{"compound": "cubic Cs₂KMoF₆", "space_group": "Fm3̄m", "system": "Ra_Cs center, 1 out of 6", "method": "r2SCAN", "unit cell dimension a [Å]": 9.161, "⟨d⟩ from the doped site to its 12 NNs [Å]": 3.034, "relative change in mean atomic volume [%]": -1.203}
{"compound": "Co2P", "space_group": "P-62m", "system": "Ni substituting for Co (4-fold site), 1 in 18", "method": "PBEsol", "unit cell dimension a [Å]": 5.674, "c lattice constant [Å]": 3.344, "⟨d⟩ from the doped site to its 4 NNs [Å]": 2.215, "relative change in mean atomic volume [%]": 0.155}
{"compound": "rhombohedral Cs₃MoO₃F₃", "space_group": "R3", "method": "HSE06", "unit cell dimension a [Å]": 6.781, "c lattice constant [Å]": 16.57}
{"compound": "orthorhombic La₂AuAl₇", "space_group": "C222", "method": "PBEsol", "unit cell dimension a [Å]": 6.084, "lattice constant b [Å]": 6.096, "c lattice constant [Å]": 11.03}
{"compound": "hexagonal Zr₅Ga₄", "space_group": "P6₃/mcm", "method": "r2SCAN", "unit cell dimension a [Å]": 8.385, "c lattice constant [Å]": 5.739, "experimental value": "a = 8.35, c = 5.757 Å (Ti5Ga4 type)"}
{"compound": "tetragonal Nb₆NiCu", "space_group": "I4/mmm", "method": "r2SCAN", "unit cell dimension a [Å]": 4.665, "c lattice constant [Å]": 12.00, "mass per unit volume [g/cc]": 8.646, "mean nearest-neighbor separation [Å]": 2.758, "minimum atomic pair distance r_min [Å]": 2.745}
{"compound": "orthorhombic Ti₃Ir", "space_group": "Immm", "method": "r2SCAN", "unit cell dimension a [Å]": 3.074, "lattice constant b [Å]": 4.440, "c lattice constant [Å]": 9.130, "mass per unit volume [g/cc]": 8.949, "mean nearest-neighbor separation [Å]": 2.671, "minimum atomic pair distance r_min [Å]": 2.662}
{"compound": "rhombohedral Ba₂AuO₂Cl", "space_group": "R3̄m", "method": "HSE06", "unit cell dimension a [Å]": 4.300, "c lattice constant [Å]": 29.31, "mass per unit volume [g/cc]": 5.721, "mean nearest-neighbor separation [Å]": 2.412, "Ba–neighbour distance averaged over the 3 closest atoms [Å]": 2.563}
{"compound": "orthorhombic LaTaN₂O", "space_group": "Pmc2₁", "system": "C_N center (4-fold site), 1 out of 16", "method": "r2SCAN", "unit cell dimension a [Å]": 8.194, "lattice constant b [Å]": 5.707, "c lattice constant [Å]": 5.728, "⟨d⟩ from the doped site to its 2 NNs [Å]": 2.117, "relative change in mean atomic volume [%]": 0.486}
{"compound": "trigonal YGaI", "space_group": "P3̄m1", "method": "r²SCAN+D3(BJ)", "unit cell dimension a [Å]": 4.157, "c lattice constant [Å]": 11.48, "mass per unit volume [g/cc]": 5.521, "mean nearest-neighbor separation [Å]": 2.847, "mean layer spacing [Å]": 11.48, "experimental value": "a = 4.179, c = 11.434 Å (experimental cell quoted from ICSD 417149)"}
{"compound": "hexagonal ZrIrP", "space_group": "P6̄2m", "method": "r2SCAN", "unit cell dimension a [Å]": 6.413, "c lattice constant [Å]": 3.908, "mass per unit volume [g/cc]": 11.25, "mean nearest-neighbor separation [Å]": 2.504, "minimum atomic pair distance r_min [Å]": 2.421}
{"compound": "Y2RuF2", "space_group": "I4/mmm", "method": "PBEsol", "unit cell dimension a [Å]": 3.485, "c lattice constant [Å]": 13.02, "mass per unit volume [g/cc]": 6.654, "mean nearest-neighbor separation [Å]": 2.485, "minimum atomic pair distance r_min [Å]": 2.364}
{"compound": "orthorhombic Hf₄TiC₂N₃", "space_group": "Immm", "system": "S_C center, 1 out of 6", "method": "r2SCAN", "unit cell dimension a [Å]": 3.232, "lattice constant b [Å]": 4.574, "c lattice constant [Å]": 16.12, "⟨d⟩ from the doped site to its 6 NNs [Å]": 2.463, "relative change in mean atomic volume [%]": 2.753}
{"compound": "AgZn2Ga", "space_group": "P4/mmm", "system": "Co substituting for Zn, 1 in 16", "method": "r2SCAN", "unit cell dimension a [Å]": 3.408, "c lattice constant [Å]": 5.365, "⟨d⟩ from the doped site to its 10 NNs [Å]": 2.657, "relative change in mean atomic volume [%]": -1.392}
{"compound": "monoclinic AgAsO₃", "space_group": "C2/m", "method": "PBEsol", "unit cell dimension a [Å]": 5.010, "lattice constant b [Å]": 8.505, "c lattice constant [Å]": 6.143, "mass per unit volume [g/cc]": 6.308, "mean nearest-neighbor separation [Å]": 1.937, "angle β between the conventional lattice vectors a and c [°]": 111.8}
{"compound": "HfO2", "space_group": "P42/nmc", "system": "V substituting for Hf, 12.5% V", "method": "HSE06", "unit cell dimension a [Å]": 3.570, "c lattice constant [Å]": 5.101, "⟨d⟩ from the doped site to its 4 NNs [Å]": 1.842, "relative change in mean atomic volume [%]": -1.973}
{"compound": "LaPd9In2", "space_group": "P4/mmm", "method": "r2SCAN", "unit cell dimension a [Å]": 4.098, "c lattice constant [Å]": 12.05}
{"compound": "tetragonal Y₅InAl₄", "space_group": "P4/mmm", "method": "r2SCAN", "unit cell dimension a [Å]": 3.607, "c lattice constant [Å]": 18.42, "mass per unit volume [g/cc]": 4.623, "mean nearest-neighbor separation [Å]": 3.134, "minimum atomic pair distance r_min [Å]": 3.114}
{"compound": "orthorhombic Sb₃Te₄", "space_group": "Cmmm", "method": "r2SCAN", "remark": "doubtful: the k-mesh, or the interpolation on it, may be too coarse", "unit cell dimension a [Å]": 8.890, "c lattice constant [Å]": 4.355}
{"compound": "NiAs-type magnesium telluride", "system": "In_Mg center, 1 out of 24", "method": "r2SCAN", "unit cell dimension a [Å]": 4.216, "c lattice constant [Å]": 6.899, "⟨d⟩ from the doped site to its 6 NNs [Å]": 3.058, "relative change in mean atomic volume [%]": 0.865}
{"compound": "monoclinic Al₄S₄TeSe", "space_group": "Cm", "method": "r²SCAN+D3(BJ)", "remark": "doubtful: two programs disagree under rev-vdW-DF2", "unit cell dimension a [Å]": 20.60}
{"compound": "orthorhombic Pb₇HgTe₈", "space_group": "Pmmm", "system": "Al_Pb center (site 2 of 4), 1 out of 14", "method": "r2SCAN", "unit cell dimension a [Å]": 4.540, "lattice constant b [Å]": 6.441, "c lattice constant [Å]": 18.38, "⟨d⟩ from the doped site to its 6 NNs [Å]": 2.907, "relative change in mean atomic volume [%]": -1.454}
{"compound": "trigonal SrAg₄Zn", "space_group": "P3m1", "system": "Y_Sr center, 1 out of 9", "method": "r2SCAN", "unit cell dimension a [Å]": 5.717, "c lattice constant [Å]": 4.429, "⟨d⟩ from the doped site to its 18 NNs [Å]": 3.456, "relative change in mean atomic volume [%]": -0.773}
{"compound": "chalcopyrite silver gallium selenide", "system": "Ta_Ag center, 1 out of 10", "method": "r2SCAN", "unit cell dimension a [Å]": 5.971, "c lattice constant [Å]": 11.27, "⟨d⟩ from the doped site to its 4 NNs [Å]": 2.484, "relative change in mean atomic volume [%]": 0.959}